DFT results

Formula & Space group & System & Theory & Result & lab value \\
\hline
niobium molybdenum nitride (Nb3Mo2N5) & C2/m & - & PBE & average distance from the Mo site to its 6 nearest neighbors 2.183 Å & - \\
Ti-W-Al compound Ti2WAl9 & P4/mmm & - & EAM (force field) & min. optical phonon freq. at Γ (imag. as negative) 68.89 cm-1 & - \\
Li8SnO6 & R-3 & - & SevenNet-0 (machine-learned potential) & V/N 9.1 Å3/atom & volume = 8.77 Å³/atom (diffraction) \\
Mg3Cd3S4Se2 & Cm & +1.12% shear strain between [010] and [001] & PBEsol & harmonic average of the effective mass of holes over crystal directions 0.471 m_e; elastic strain energy 0.299 meV/atom; shear stress τ 0.431 GPa & - \\